Simulation summary

R8 Si [R-3, No. 148], +0.5% biaxial strain in the (0001) plane / PBEsol / average volume per atom: 17.9 Å^3/atom; vs experiment: unstrained Si (Fd-3m): volume 20.02 Å³/atom (diffraction)